BaW2TeO9 (P21): theory against experiment

### Volume
| source | value | notes |
|---|---|---|
| expt. | 13.97 Å³/atom | 293 K, diffraction |
| r2SCAN | 14.13 Å³/atom | calculated |